Simulation summary

DFT (r2SCAN) predicts that Cd$_2$SnSiBi$_4$ (space group No. 82) has a volume per atom of 35.9 Å³ per atom.
DFT (r2SCAN) gives Ni$_2$B (space group No. 140) (at 8 gigapascals) a volume per atom of 8.3 Å³ per atom. In the lab, Ni2B (I4/mcm) at ambient pressure shows a volume of 8.82 Å³/atom (diffraction).
DFT (r2SCAN) gives Zn5Si (space group P-62m) a volume per atom of 14.9 Å³ per atom.
GAM gives BaLaPd$_2$ (space group No. 123) a volume per atom of 29.3 Å³ per atom.